Simulation summary

ClF₄NO (I4cm), pressure: 3 GPa
functional: PET-OMAD-S+D3(BJ) (machine-learned potential)
remark: without LO-TO splitting
highest optical phonon frequency at Γ: 2229 cm-1

wurtzite CdS, uniaxial strain ε = -1% along [0001]
functional: r2SCAN+D3(BJ)-ATM
remark: without LO-TO splitting
highest optical phonon frequency at Γ: 301 cm-1
observed: CdS (F-43m): highest zone-centre phonon = 246 cm⁻¹ (film, 4.1 nm, 100 K, in situ resonant Raman)

barium aluminum niobium oxide (Ba₂AlNbO₆) (Fm3̄m), pressure: 3 GPa
functional: PBEsol
remark: without LO-TO splitting
highest optical phonon frequency at Γ: 778 cm-1

scandium indium telluride (ScInTe₃) (Cmc2₁)
functional: r2SCAN+D3(BJ)
remark: without LO-TO splitting
highest optical phonon frequency at Γ: 234 cm-1

MgZn₈ intermetallic (I4/mmm)
functional: r2SCAN
remark: without LO-TO splitting
highest optical phonon frequency at Γ: 256 cm-1

As₅Ga₆P (P3m1)
functional: r2SCAN
remark: without LO-TO splitting
highest optical phonon frequency at Γ: 366 cm-1

C₄Nb₂SiTi (P3m1), +3% [11̄00]/[0001] shear strain
functional: PBEsol
remark: without LO-TO splitting
highest optical phonon frequency at Γ: 705 cm-1

Mg₃Zr intermetallic (P4/mmm)
functional: PBEsol
remark: without LO-TO splitting
highest optical phonon frequency at Γ: 261 cm-1

m-HfO₂
functional: PBEsol
remark: without LO-TO splitting
highest optical phonon frequency at Γ: 768 cm-1
observed: highest zone-centre phonon = 773 cm⁻¹ (Raman scattering)

silver cadmium aluminum selenide (AgCd₂AlSe₄) (I4̄2m)
functional: N12
remark: without LO-TO splitting
highest optical phonon frequency at Γ: 343 cm-1

Nb2WVC4 (Cm)
functional: PET-OMat-S (machine-learned potential)
remark: without LO-TO splitting
highest optical phonon frequency at Γ: 671 cm-1

Cr₃MnAl₂ intermetallic (P4mm), using the Cr₃MnGa₂ cell parameters
functional: MACE-MPA-0 (machine-learned potential)
remark: without LO-TO splitting
highest optical phonon frequency at Γ: 320 cm-1

silver cadmium iodide (AgCdI₃) (C2/m)
functional: SevenNet-0+D3(BJ) (machine-learned potential)
remark: without LO-TO splitting
highest optical phonon frequency at Γ: 147 cm-1

hafnium zirconium tin selenide (HfZrSnSe₆) (P312)
functional: vdW-DF-C09
remark: without LO-TO splitting
highest optical phonon frequency at Γ: 235 cm-1

Mg₂La₂Pd intermetallic (I4/mmm), using the Mg₂Sc₂Pd cell parameters
functional: HISS
remark: without LO-TO splitting
highest optical phonon frequency at Γ: 303 cm-1

Ge4S7Te (R3m)
functional: HSE06
remark: without LO-TO splitting
highest optical phonon frequency at Γ: 352 cm-1